- RuIr2NiSi8 in Cmmm: GGA-PBEsol volume 15 Å³/atom
- orthorhombic BaCl2: r²SCAN volume 30 Å³/atom [lab value: volume 29.24 Å³/atom (diffraction)]
- ordered PbTe0.75Se0.25 in #221: r²SCAN volume 34 Å³/atom
- CoMn in #187: GGA-PBEsol volume 10 Å³/atom